First-principles data

Within HSE, Ra2BiTaO6 (space group C2) is found to have a volume of 17 Å³ per atom.

Within GGA-PBE, cubic Dy3Pt8Sb4 (space group P-43m, No. 215) is found to have a volume of 20 Å³ per atom.

Within r²SCAN, Na7Gd3O6(O2)2 (space group P-3m1) is found to have a volume of 13 Å³ per atom.

Within r2SCAN+U, triclinic Li5Fe3Si2O10 (space group P-1, No. 2) is found to have a volume of 8 Å³ per atom.

Experiment gives VF2 (P42/mnm) a volume of 12.44 Å³/atom (diffraction). Within r2SCAN+U, VF2 (space group P21212) is found to have a volume of 12 Å³ per atom.

Within GGA-PBE, cubic FeNi3N (space group Pm-3m, No. 221) is found to have a volume of 11 Å³ per atom.

Within r2SCAN+rVV10, rhombohedral Li2Zn(CO3)2 (space group R-3, No. 148) is found to have a volume of 9 Å³ per atom.

Within LAK, tetragonal SrZn5P4 (space group I-4m2, No. 119) is found to have a volume of 20 Å³ per atom.

K2Cr5S8 (space group R-3m) was studied in GGA-PBE, where its volume equals 21 Å³ per atom.

In the lab, ScGa2 (Imma) shows a volume of 18.06 Å³/atom (diffraction). Within GGA-PBE, hexagonal ScGa2 (space group P6/mmm, No. 191) is found to have a volume of 18 Å³ per atom.

In experiments on CsFeS2 (Immm), the volume is 28.79 Å³/atom (diffraction). tetragonal CsFeS2 (space group I-42d, No. 122) was studied in GGA-PBE, where its volume equals 29 Å³ per atom.

rhombohedral AuGaO2 (space group R-3m, No. 166) was studied in HSE, where its volume equals 12 Å³ per atom.

Within r²SCAN, rhombohedral MgMn2Rh3O8 (space group R-3m, No. 166) is found to have a volume of 11 Å³ per atom.

In the lab, BaTiO3 (R3m) shows a volume of 12.85 Å³/atom (diffraction). orthorhombic BaTiO3 (space group C222_1, No. 20) was studied in r2SCAN+rVV10, where its volume equals 14 Å³ per atom.

Within r2SCAN+rVV10, trigonal RbGd3O4F2 (space group P-3m1, No. 164) is found to have a volume of 15 Å³ per atom.

NaRuO3 (space group R-3) was studied in r²SCAN, where its volume equals 12 Å³ per atom.